Computed values

Q: What does DFT-PBEsol give for MnIrGa (I4mm) (lattice fixed to that of MnCoGa) (remark: without LO-TO splitting)?
A: The highest optical phonon frequency at Γ is 294 cm⁻¹.

Q: What does DFT (r2SCAN) give for Cs2MgH4 (I4/mmm) (-2.4% biaxial strain in the (100) plane) (remark: without LO-TO splitting)?
A: The highest optical phonon frequency at Γ is 1096 cm⁻¹.

Task: estimate the DFT-PBEsol result for macedonite (PbTiO3) ((110) plane strained biaxially by +1%) (remark: without LO-TO splitting).
Answer: highest optical phonon frequency at Γ 690 cm⁻¹
Experimentally, unstrained PbTiO3 (tetragonal perovskite, P4mm) has a highest zone-centre phonon of 626.8 cm⁻¹ (ceramic, 300 K, unpolarised Raman).

Task: estimate the hybrid DFT (HSE06) result for ordered Zr0.5Ti0.5NbSi (P4mm) (remark: without LO-TO splitting).
Answer: highest optical phonon frequency at Γ 396 cm⁻¹

Q: What does hybrid DFT (HSE06) give for BaVN3 (Cmcm) (under 4 GPa) (remark: without LO-TO splitting)?
A: The highest optical phonon frequency at Γ is 1234 cm⁻¹.

Task: estimate the PET-OMat-S (machine-learned potential) result for Mg2SnTe2Se2 (P2) (under 6 GPa) (remark: without LO-TO splitting).
Answer: highest optical phonon frequency at Γ 337 cm⁻¹

Q: What does r²SCAN+D3(BJ)-ATM give for LiF (P63/mmc) (remark: without LO-TO splitting)?
A: The highest optical phonon frequency at Γ is 465 cm⁻¹.
Experiment gives LiF (Fm-3m) a highest zone-centre phonon of 305.2 cm⁻¹.

Q: What does DFT (LDA) give for Sb2Se2Te (R3m) (ε_[1-100] = +2.4%, uniaxial) (remark: without LO-TO splitting)?
A: The highest optical phonon frequency at Γ is 187 cm⁻¹.

Q: What does DFT-PBEsol give for TeS (P1) ((001) plane strained biaxially by -1%) (remark: without LO-TO splitting)?
A: The highest optical phonon frequency at Γ is 383 cm⁻¹.

Task: estimate the DFT-PBEsol result for HgPbF6 (R-3) (lattice fixed to that of HgSnF6) (remark: without LO-TO splitting).
Answer: highest optical phonon frequency at Γ 499 cm⁻¹

Q: What does DFT (r2SCAN) give for Rh3Pt3Au2Zn4 (I4/mmm) (ε_[001] = -2.4%, uniaxial) (remark: without LO-TO splitting)?
A: The highest optical phonon frequency at Γ is 240 cm⁻¹.

Q: What does DFT-PBEsol give for Cu2ZnHfS2Te2 (Fmm2) (under 4 GPa) (remark: without LO-TO splitting)?
A: The highest optical phonon frequency at Γ is 380 cm⁻¹.

Q: What does DFT-PBEsol give for Ca2CuO3 (Immm) (+2% biaxial strain in the (100) plane, other dimensions held) (remark: without LO-TO splitting)?
A: The highest optical phonon frequency at Γ is 584 cm⁻¹.
Measurements on unstrained Ca2CuO3 (Immm) find a highest zone-centre phonon of 670 cm⁻¹ (powder, FTIR transmission).

Q: What does DFT-PBEsol give for Li2GeMoN4 (I-4) (remark: without LO-TO splitting)?
A: The highest optical phonon frequency at Γ is 912 cm⁻¹.

Task: estimate the optB86b-vdW result for FrCsAt2 (P4/mmm) (remark: without LO-TO splitting).
Answer: highest optical phonon frequency at Γ 59 cm⁻¹

Q: What does PET-MAD-S 1.6 (machine-learned potential) give for Cs2HgF5 (P4/mmm) (remark: without LO-TO splitting)?
A: The highest optical phonon frequency at Γ is 437 cm⁻¹.